Within GGA-PBEsol, MgCdSi2As4 (space group I-4) (-2.4% uniaxial strain along [110]) (remark: doubtful) is found to have a direction-averaged optical dielectric constant of 11.78 and a direction-averaged n(0) of 3.432.
Within PET-MAD-S 1.6 (machine-learned potential), Ta3Nb2W (space group No. 65) is found to have a volume of 18 Å³ per atom.
Within GGA-PBEsol, Ti4NbC4 (space group I4/m) (remark: without LO-TO splitting) is found to have a highest optical phonon frequency at Γ of 673 1/cm.
Within r²SCAN, Ba3Zn3SbAs2H3 (space group No. 146) is found to have a theoretical density of 5.650 g/cc, an average nearest-neighbour interatomic distance of 2.152 angstrom, an a-axis lattice constant of 7.631 angstrom, a c-axis length of 15.43 angstrom and a mean first-shell distance at the Zn site of 1.711 angstrom.
Y3N2 (space group No. 166) was studied in HSE06+D3(BJ) (remark: without LO-TO splitting), where its highest optical phonon frequency at Γ equals 481 1/cm.
Ag2GaBSSe3 (space group No. 1) (+2% biaxial strain in (001), no Poisson relaxation) was studied in DD-RSH-CAM, where its calculated smallest direct gap equals 2.320 eV.
BeHg2Te3 (space group No. 156) was studied in r²SCAN, where its calculated smallest direct gap equals 0.277 eV.
SrMg3Cu2 (space group No. 191) was studied in OFR2, where its volume equals 22 Å³ per atom.
Within B3LYP+SOC, Mg2Cd5STe6 (space group No. 160) ((0001)-plane biaxial strain: +1.2%) is found to have a calculated E_gap of 1.1 eV.
TiNi5 (space group No. 65) (-3% uniaxial deformation along [001]) was studied in HSE, where its volume equals 11 Å³ per atom.
Within AM05, CV2 (space group P-3m1) (remark: doubtful) is found to have an average electron speed at the Fermi level of 2.087 10⁵ m/s.
Within GGA-PBEsol, Hf2N2S (space group No. 139) is found to have a bulk modulus B of 135 GPa.
TaV2N3 (space group No. 186) was studied in GGA-PBEsol (remark: doubtful), where its resistivity ρ at 300 K equals 141 μΩ-cm.
Within r2SCAN+rVV10, Ta4AgPd5 (space group No. 65) is found to have a volume of 16 Å³ per atom.
Within rVV10, Sc4Se3SCl4 (space group No. 42) (+2% biaxial strain in (001), no Poisson relaxation) is found to have a lowest zone-centre optic mode frequency (negative when imaginary) of 78.59 1/cm.
Within GFN1-xTB (tight binding), Cu7Si (space group No. 225) (-0.5% uniaxial deformation along [110]) is found to have a lowest zone-centre optic mode frequency (negative when imaginary) of 40.33 1/cm.
Pt2Pb3Se2Te3 (space group No. 160) was studied in SG4, where its ΔH_f equals -0.3 eV per atom.
Ba2CuO2I (space group No. 166) was studied in r²SCAN, where its average electron effective mass equals 0.88 m_e.
Within PET-OMat-S (machine-learned potential), GaAl4As4Sb (space group No. 119) is found to have a bulk modulus B of 61 GPa.
CaSnTe2 (space group No. 1) was studied in r²SCAN, where its volume equals 33 Å³ per atom.
Within TPSS, RhCu (space group Pm-3m) is found to have a density of states within about 0.2 eV of the Fermi energy of 1.143 states/eV per atom, an average electron speed at the Fermi level of 3.480 10⁵ m/s, a spin polarization around the Fermi energy of -36.74 % and a maximum local spin moment of 0.821 Bohr magnetons.
Within PET-OMAD-S (machine-learned potential), gamma-germanium nitride (-2% uniaxial deformation along [001]) (remark: without LO-TO splitting) is found to have a highest optical phonon frequency at Γ of 829 1/cm. When unstrained Ge3N4 (Fd-3m) is measured, the highest zone-centre phonon is 856 cm⁻¹ (powder, Raman spectroscopy).
Within LDA, SrMg2F6 (space group P-31m) is found to have an elastic-constant Debye temperature T_D of 438.8 K.
HfTiNbAu (space group P4mm) was studied in GGA-PBEsol, where its volume equals 18 Å³ per atom.